compound; symmetry; case; experiment; functional; remark; result
Y3PdCd2; P-3m1, #164; -; -; MACE-MPA-0 (machine-learned potential); -; bulk modulus 64 GPa
MnBSn; P21/m, #11; -; -; r2SCAN meta-GGA; -; density of states within about 0.2 eV of the Fermi level 0.386 states/eV per atom
SrIn2; P6/mmm; -; -; PET-OMAD-S (machine-learned potential); -; volume 29 Å³ per atom
TiNbRh6Pb4; Cmmm; -; -; PET-MAD-S 1.6 (machine-learned potential); doubtful: it relaxed to a cell whose proportions differ from the given one's by over 8%; bulk modulus 126 GPa
VPd6Au2; C2/m, #12; shear strain of +4.5% between the [001] and [010] directions; -; HSE06 hybrid DFT; -; calculated band gap 0.0 eV
Rb2NbCl6; Fm-3m, #225; -; -; DFT-LDA; -; density of states within about 0.2 eV of the Fermi level 1.098 states/eV per atom
FeCu7; Fm-3m, #225; -; -; r2SCAN meta-GGA; -; net magnetic moment 0.4 μB per atom
PuPt3; P4/mmm, #123; -; -; DFT-LDA; not the ground state; "density of states within about 0.4 eV of the Fermi level 2.323 states/eV per atom; largest spin moment on one atom 4.416 μB"
platinum digermanide; Pnnm, #58; -; volume 17.39 Å³/atom (diffraction); CHGNet 0.3.0 (machine-learned potential); -; volume 18 Å³ per atom
LaPtSbO6; P-31c, #163; -; -; revM06; doubtful: it includes the strain energy of another functional's geometry; energy relative to the P312 order -0.095 meV/atom
Zn3Hg5S8; Pm, #6; -; -; PET-OMAD-S (machine-learned potential); -; lowest optical phonon at the zone centre (negative if imaginary) 19.39 cm⁻¹
Ru2NiSn; P4/mmm, #123; -; -; DFT-LDA; -; lowest optical phonon at the zone centre (negative if imaginary) 56.50 cm⁻¹